Mg4RhAu [P4/mmm] by HSE → bulk modulus 68 GPa
GaAlO$_{3}$ [R32, no. 155] by HSE → computed minimum direct band gap 6.173 eV [measured: GaAlO3 (alloy, R-3c): band gap = 6.45 eV (film, XPS energy-loss onset)]
Al2PSb [R3m] by LC-ωPBE → computed minimum direct band gap 5.606 eV
Zr$_{2}$Se [P6$_{3}$/mmc, no. 194] by PET-MAD-S 1.6 (machine-learned potential) → mean atomic volume 22.1 Å³ per atom [measured: Zr2Se (Pnnm): volume = 19.91 Å³/atom (diffraction)]
γ-molybdenum monocarbide [P$\bar{6}$m2, no. 187], under biaxial strain of -1% in the (0001) plane by r2SCAN+rVV10 → mean atomic volume 10.2 Å³ per atom
Cd$_{5}$Hg$_{3}$S$_{8}$ [P3m1, no. 156], under biaxial strain of -3% in the (0001) plane by HSE → unit cell dimension a 4.053 Å, c lattice constant 27.91 Å, density 5.941 g cm⁻³, avg. NN distance r$_{NN}$ 2.526 Å, minimum distance from Cd to its nearest neighbors 2.519 Å, distance from Cd to its farthest first-shell neighbor 2.535 Å
ZnYSn$_{2}$ [P4/mmm, no. 123] by MACE-MPA-0 (machine-learned potential) → elastic stiffness c44 30.12 GPa, ν$_{H}$ 0.302, polycrystalline P-wave velocity 3.720 km s⁻¹, transverse acoustic velocity v$_{T}$ in polycrystalline form 1.983 km s⁻¹, elastic-constant Debye temperature T$_{D}$ 230.6 K
Ta2RhPd [P4/mmm] by PET-OMat-S (machine-learned potential) → mean atomic volume 16.2 Å³ per atom
TaWSe$_{2}$Te$_{2}$ [P3m1, no. 156], under biaxial strain of +1% in the (0001) plane by r2SCAN+rVV10 → computed E$_{gap}$ 0.00 eV
CsYS$_{2}$ [R$\bar{3}$m, no. 166] by HSE → computed E$_{gap}$ 3.07 eV
MgRhCuGa [F-43m] by HSE12s (remark: without LO-TO splitting) → highest phonon wavenumber at q = 0 (without LO–TO splitting) 300 cm^-1
WHf$_{3}$O$_{8}$ [P$\bar{6}$m2, no. 187] by LDA (remark: doubtful: it includes the strain energy of another functional's geometry) → E$_{form}$ -2.86 eV/atom
Mg$_{2}$SbN [R$\bar{3}$m, no. 166] by GGA-PBEsol → E$_{form}$ -0.61 eV/atom
InGaAlN$_{3}$ [P3m1, no. 156], external pressure of 2.5 GPa by GGA-PBEsol (remark: without LO-TO splitting) → highest phonon wavenumber at q = 0 (without LO–TO splitting) 755 cm^-1
HfSnSe$_{4}$ [P$\bar{1}$, no. 2] by vdW-DF2 → computed E$_{gap}$ 0.00 eV
AuInSn$_{2}$ [P4/mmm, no. 123] by GGA-PBEsol → E$_{form}$ -0.07 eV/atom
LiSnAs [R$\bar{3}$m, no. 166], under biaxial strain of -3% in the (10$\bar{1}$0) plane, other dimensions fixed by GGA-PBEsol (remark: without LO-TO splitting) → highest phonon wavenumber at q = 0 (without LO–TO splitting) 369 cm^-1
CsCu3SSe [P3m1] by PET-OMAD-S (machine-learned potential) → mean atomic volume 27.3 Å³ per atom
InAl$_{4}$SbAs$_{4}$ [Imm2, no. 44], under biaxial strain of +0.5% in the (001) plane by r²SCAN (remark: without LO-TO splitting) → highest phonon wavenumber at q = 0 (without LO–TO splitting) 369 cm^-1
MnCoS$_{2}$ [P$\bar{4}$m2, no. 115] by rVV10 → mean atomic volume 16.6 Å³ per atom
SrCaO$_{2}$ [P4/mmm, no. 123], in the CaCdO$_{2}$ lattice by PET-OMat-S (machine-learned potential) → lowest zone-centre optic mode frequency (negative when imaginary) 130.2 cm^-1
Mg$_{2}$VO$_{4}$ [C2/m, no. 12] by HISS (remark: doubtful) → directionally averaged hole effective mass (harmonic mean) 2.072 mₑ
InAl$_{3}$SbAs$_{3}$ [P3m1, no. 156], under biaxial strain of +1.5% in the (10$\bar{1}$0) plane by PET-OMat-S (machine-learned potential) (remark: without LO-TO splitting) → highest phonon wavenumber at q = 0 (without LO–TO splitting) 344 cm^-1
La$_{2}$Mn$_{2}$O$_{3}$S$_{2}$ [I4/mmm, no. 139] by HSE → computed E$_{gap}$ 2.60 eV